Simulation summary

Crystal  Space group  Functional  Remark  E_form [eV atom⁻¹]  measured
orthorhombic Co2TaSc2  Cmmm  BEEF-vdW  doubtful: it includes the strain energy of another functional's geometry  -0.1  -
orthorhombic ZnPd4La  Cmmm  SevenNet-0 (machine-learned potential)  -  -0.7  -
Ag2TiCl6  R-3  rev-vdW-DF2  -  -1.2  -
InGa5BAs7  R3m  r²SCAN  -  -0.3  -
monoclinic Pb2FeMn3F12  C2  HSE06  -  -2.7  -
BaSrSc4O8  F-43m  PBEsol  -  -3.4  -
orthorhombic InPt4  Imma  r2SCAN+rVV10  -  -0.3  -
cubic HfAg3KTe4  P-43m  PET-MAD-S 1.6 (machine-learned potential)  -  -0.6  -
orthorhombic HgCdSeTe  Pmm2  PET-MAD-S 1.6+D3(BJ) (machine-learned potential)  -  -0.4  -
monoclinic Ag5SbTe4  C2/m  SOGGA  -  0.0  -
tetragonal Sn2CdMg3S6  P4mm  rev-vdW-DF2  -  -0.8  -
monoclinic Zn3Fe3Sc6BC2  C2/m  PBEsol  -  -0.4  -
tetragonal In3NaAs2Se2  P-4m2  PBEsol  -  -0.5  -
monoclinic MoWTi2C4  C2/m  PET-OMat-S (machine-learned potential)  -  -0.5  -
monoclinic HfCu2S2Se  C2/m  PBEsol  -  -0.9  -
monoclinic VZrSnTe6  Cm  PET-OMat-S (machine-learned potential)  doubtful: it includes the strain energy of another functional's geometry  -0.4  -
monoclinic ordered In0.75Al0.25Sb  Pc  PBEsol  -  -0.1  -
monoclinic Ti2Tl2O7  C2/m  r²SCAN  -  -2.2  -
tetragonal Al5CoMn4  P4/mmm  r²SCAN  -  -0.4  -
orthorhombic ordered PdSi0.25Ge0.75  Pmm2  SevenNet-l3i5 (machine-learned potential)  -  0.3  -
c-titanium disulfide  -  MS2  doubtful: it includes the strain energy of another functional's geometry  -1.4  TiS2 (P-3m1): formation enthalpy = -407 kJ/mol (powder, thermochemical tables of Kubaschewski et al.)
HgO  I4/mmm  RPA@r2SCAN  doubtful: it includes the strain energy of another functional's geometry  -0.3  HgO (red, Pnma): formation enthalpy = -90.8 kJ/mol (298.15 K)
tetragonal RhCoMnTa  I-4m2  PBEsol  -  -0.2  -
trigonal Zn5SnSe5Te  P3m1  r²SCAN  -  -0.5  -